DFT results

LiPaO3 in R-3c, no. 167
functional: DFT (r2SCAN)
G: 59 GPa
modulus of elasticity: 154 GPa

TiTa2Re2 in I4/mmm, no. 139
functional: DFT (PBEsol)
calculated band-gap energy: 0.00 eV

CoTaN2 in R-3m
functional: DFT (r2SCAN)
remark: the magnetic order is undecided
net magnetic moment μ: 0.00 μ_B/atom

Ba2Sr2Bi3SnO12 in R-3, no. 148
functional: r2SCAN+rVV10
polarised reflectance contrast ΔR at 555 nm: 2 points

ZnFeO2 in P42/mmc, no. 131
functional: r2SCAN+U
calculated smallest direct gap: 1.46 eV

TiMo2C2(10-11) surface in P-3m1, no. 164
functional: DFT (PBEsol)
electron work function: 3.93 eV

NbV3O4(PO4)4 in I4, no. 79
functional: r2SCAN+U
enthalpy of formation: -2.49 eV atom⁻¹

LuCuCdZnTe4 in R3m, no. 160
functional: r2SCAN+rVV10
G: 21 GPa
modulus of elasticity: 56 GPa

Y4Pd3Al in Pmm2, no. 25
functional: Meep, on r2SCAN
wire-grid extinction ratio (ER) at λ = 365 nm: 19.8 dB
wire-grid transmittance T at λ = 365 nm: 64 %

ordered Ta0.5Nb0.5Ni3(201) surface in Pmm2, no. 25, spin-unpolarized
functional: DFT (r2SCAN)
γ_surf: 2.63 J/m²

ordered MgHf0.5Zr1.5N3 in C2/m, no. 12
functional: DFT (r2SCAN)
spectral width of the transparent region above the lowest plasmon frequency: 0.00 eV
hyperbolic bandwidth: 0.00 eV
C* value in CIELAB colour space: 26
CIE 1976 lightness (L*): 38
redness (a*): 18
b* value: -19

magnesium silicon arsenide in Pna21, no. 33
functional: DFT (r2SCAN)
calculated smallest direct gap: 1.97 eV
expt.: MgSiAs2 (I-42d): optical gap = 1.83 eV (at an unstated temperature)

Na5Sr6Mg7 in P-3m1, no. 164
functional: r2SCAN, Reuss's bound at 300 K
B_R (300 K, r2SCAN): 16.0 GPa

AcGaN2 in P3121, no. 152
functional: r2SCAN with the gap of HSE06, with independent particles
largest principal refractive index at 532 nm: 2.64

Mg2PdO4 in Cmmm, no. 65
functional: r2SCAN+rVV10
mean atomic volume: 10.7 Å³ per atom

gamma′-vanadia
functional: r2SCAN+U
static ε_r: 20.3
expt.: V2O5 (Pmmn): static permittivity = 13.84